Computed values

r2SCAN gives CaInSeS (R3m, no. 160) (constrained to the CaYSeS lattice) a DOS within ~0.2 eV of EF of 0.707 states/eV per atom and a mean Fermi velocity ⟨vF⟩ of 2.272 10⁵ m/s.

r2SCAN+SOC predicts that MgZnZr2Bi2 (Imma, no. 74) has a DOS within ~0.4 eV of EF of 0.460 states/eV per atom and an excess enthalpy over a mechanical mixture of P4/nmm MgZrBi and P4/nmm ZnZrBi of 11.86 meV/atom.

PBEsol predicts that CaRhO6Cl (P312) has a softest optical mode frequency at q = 0 (negative if unstable) of 182.5 1/cm.

HSE06 predicts that Ba2AgAuSb2 (Pc, no. 7) has a calculated bandgap energy of 0.33 eV.

WC gives Sc4NSe3 (Cmmm, no. 65) a ΔHf of -1.81 eV per atom.

PBEsol gives Zr2N2S (I4/mmm, no. 139) (remark: without LO-TO splitting) a highest Γ-point phonon frequency of 625 1/cm.

MS1 gives MgCd3Te2SSe (Pm, no. 6) a ΔHf of -0.69 eV per atom.

LAK predicts that SrPtP (P-6m2) has a ΔHf of -1.23 eV per atom.

r2SCAN+SOC gives Al3GaC2O2 (Fmm2, no. 42) (-1.6% uniaxial strain parallel to [010]) a strain energy per atom of 2.214 meV/atom and a longitudinal stress in uniaxial tension (+) or compression (−) of -3.918 GPa.

PET-MAD-S 1.6 (machine-learned potential) gives Mg2Hg2TeSe3 (Fmm2, no. 42) a volume per atom of 29.6 Å³ per atom.

r2SCAN predicts that LaRuIrB2 (I-4m2, no. 119) (constrained to the LaRuCoB2 lattice) has a (ρλ)_c of 17.31 10⁻¹⁶ Ω m².

PBEsol predicts that ordered InP0.2Sb0.8 (R3m, no. 160) has a ΔHf of -0.07 eV per atom.

r2SCAN gives YSc2AlN4 (Cmmm, no. 65) a cell parameter a of 6.342 Å, a b-axis lattice constant of 9.076 Å, a c of 3.183 Å, a calculated density of 4.745 g/cm^3, a nearest-neighbor distance averaged over all atoms of 2.206 Å and a d_min(Sc–first shell) of 2.248 Å.

PBEsol gives PtTe2 (P-3m1, no. 164) ((0001) biaxial strain, ε∥ = -2.4%, ε⊥ = 0) a DOS within ~0.2 eV of EF of 0.436 states/eV per atom, a mean Fermi velocity ⟨vF⟩ of 6.192 10⁵ m/s, a strain energy per atom of 19.99 meV/atom and an average of the two in-plane principal stresses (tension taken as positive) of -5.801 GPa.

HSE06 gives YCuP2 (I-4m2, no. 119) (remark: doubtful: it includes the strain energy of another functional's geometry) a ΔHf of -0.89 eV per atom.

r2SCAN gives HfMoN2 (P-6, no. 174) a volume per atom of 11.5 Å³ per atom.

WC predicts that ZrAgCu (I4mm, no. 107) has a volume per atom of 16.6 Å³ per atom.

r2SCAN predicts that ordered Zn0.625Hg0.375S (P3m1, no. 156) (constrained to the Cd5Hg3S8 lattice) has a softest optical mode frequency at q = 0 (negative if unstable) of 20.51 1/cm.

PBEsol gives wurtzite GaP (P63mc) (-0.8% uniaxial strain along [11-20]) a volume per atom of 20.0 Å³ per atom. As measured, unstrained GaP (F-43m) has a volume of 20.24 Å³/atom (diffraction).

PET-OMat-S (machine-learned potential) gives Hg3Mg2Zn2Se7 (P1, no. 1) a volume per atom of 27.5 Å³ per atom.

optB86b-vdW gives TiCuAl2 (R3m, no. 160) a volume per atom of 15.0 Å³ per atom.

rev-vdW-DF2 gives Li3CuAg2At6 (P31m, no. 157) a calculated smallest direct gap of 0.906 eV.

HSE06 gives NiAs-type IrSb (+1.2% uniaxial strain parallel to [1-100]) a volume per atom of 19.3 Å³ per atom.

WC gives Co2TaAl3 (Cmmm, no. 65) (remark: doubtful: it includes the strain energy of another functional's geometry) a ΔHf of -0.27 eV per atom.

PBEsol predicts that CsRbCa2As2 (P4mm) has a softest optical mode frequency at q = 0 (negative if unstable) of 45.30 1/cm, an average high-frequency dielectric constant of 6.151, a static refractive index n(0) averaged over directions of 2.480 and a birefringence (ne − no) of -0.084.

mBEEF gives K2TiF4Cl2 (C2/m, no. 12) a calculated bandgap energy of 3.78 eV.

r2SCAN predicts that Nb8Ag (I4/mmm, no. 139) has a DOS within ~0.2 eV of EF of 0.932 states/eV per atom.

PBEsol gives Ba2LaNbO6 (R-3, no. 148) (under biaxial strain of +1.6% in the (0001) plane) (remark: without LO-TO splitting) a highest Γ-point phonon frequency of 734 1/cm.

HSE06 gives Cu2MnSiS3Te (Cm, no. 8) (remark: not the ground state) a calculated bandgap energy of 2.04 eV.

LDA gives In3Ga5Se5S3 (P3m1, no. 156) a harmonic average of the effective mass of holes over crystal directions of 0.247 m₀.

PBEsol gives HfTaNbIr (F-43m, no. 216) (remark: without LO-TO splitting) a highest Γ-point phonon frequency of 209 1/cm.

PET-OMAD-S+D3(BJ) (machine-learned potential) gives ScBiSe3 (P2_1/m, no. 11) a softest optical mode frequency at q = 0 (negative if unstable) of 39.59 1/cm.